Simulation summary

* Mg1 O4 V2 (I4_1/amd), at 5 GPa: PBEsol V/N 10.1 Å³/atom [observed: Mg1 O4 V2 (Fd-3m) at ambient pressure: volume 10.66 Å³/atom (diffraction)]
* Ag2CuNTe4 (I-4): PBEsol V/N 24.5 Å³/atom
* Cd1 Hg2 Te4 Zn1 (I-4): r²SCAN V/N 33.4 Å³/atom
* C1 Gd1 Ge1 Ru2 (Cmcm): PBEsol V/N 15.4 Å³/atom
* Al5 As3 Ga2 P4 (R3m): HSE06 V/N 21.4 Å³/atom
* Co1 Mo7 (Im-3m): PET-OMat-S (machine-learned potential) V/N 15.2 Å³/atom
* Al1 Ba1 Co1 Zn1 (R3m), +1.5% biaxial strain in the (11-20) plane: PBEsol V/N 22.5 Å³/atom
* H4 O2 S1 Se1 Si2 (Pc): rVV10 V/N 14.7 Å³/atom
* fergusonite LaNbO4: PBEsol (remark: doubtful: the cell's symmetry or starting geometry may have kept it from a lower structure) V/N 13.8 Å³/atom [observed: volume 13.95 Å³/atom (diffraction)]
* Ru6Cu2IrCo6 (Cm), +0.8% uniaxial strain along [001]: PET-OMat-S (machine-learned potential) (remark: not the ground state) V/N 12.6 Å³/atom
* C2H6Zn (P21/c), at 2 GPa: r²SCAN+rVV10 V/N 8.0 Å³/atom [observed: C2H6Zn (P21/c) at ambient pressure: volume 10.61 Å³/atom (150 K, diffraction)]
* Al4 B1 Ga3 N8 (P3m1): PET-OMat-S (machine-learned potential) V/N 10.5 Å³/atom
* SrW2O6 (P-31m): PET-OMAD-S (machine-learned potential) V/N 14.0 Å³/atom
* Nb3 Se6 Sn1 Te2 (P3m1), at 4.5 GPa: r²SCAN+rVV10 V/N 22.2 Å³/atom
* Br4 Cr1 Li2 (C2/m), -0.8% biaxial strain in the (010) plane: HSE06 V/N 23.9 Å³/atom
* β-FeB (Pnma): PET-OMat-S (machine-learned potential) V/N 8.0 Å³/atom [observed: volume 8.23 Å³/atom (300 K, diffraction)]
* P2O2Te (I4/mmm): PBEsol V/N 13.7 Å³/atom
* Al1 P1 (P6_3/mmc): SG4 V/N 19.2 Å³/atom
* Al5 Cu2 Ta1 (I4/mmm): MACE-MPA-0 (machine-learned potential) V/N 14.4 Å³/atom
* Ti4Ru (I4/m): PBEsol V/N 15.5 Å³/atom
* Au1 Nb6 Pd3 (Amm2): PET-OMat-S (machine-learned potential) V/N 17.3 Å³/atom
* Au2 Ba2 In1 Lu1 Te6 (C2/m): PET-OMat-S (machine-learned potential) V/N 32.3 Å³/atom
* Ba3 O1 S4 Si1 (R3m), at 0.5 GPa: HSE06 V/N 27.7 Å³/atom
* Ca3 O5 Si1 (I4/mcm): r²SCAN V/N 12.2 Å³/atom [observed: Ca3 O5 Si1 (Cm): volume 13.36 Å³/atom (diffraction)]
* MoPd4 (I4/m), +3% biaxial strain in the (001) plane: MEAM (force field) V/N 15.0 Å³/atom
* Co4 Mn3 Si1 (P4/mmm): PBEsol V/N 11.0 Å³/atom
* InAlB2Sb4 (I-42m): LAK V/N 25.9 Å³/atom
* As4 Be1 Pb2 Zn1 (C2): r²SCAN V/N 25.0 Å³/atom
* As1 In5 Sb4 (I-4): PBEsol V/N 33.3 Å³/atom
* Nb2 Ta5 (I4/mmm): MACE-MPA-0 (machine-learned potential) V/N 18.3 Å³/atom
* Bi2 O3 (P-42_1c), +1% uniaxial strain along [110]: r²SCAN V/N 17.5 Å³/atom [observed: unstrained Bi2 O3 (P-421c): volume 16.88 Å³/atom (diffraction)]
* Ni1 Se2 (Pbca): rVV10 V/N 18.2 Å³/atom [observed: Ni1 Se2 (Pa-3): volume 17.65 Å³/atom (diffraction)]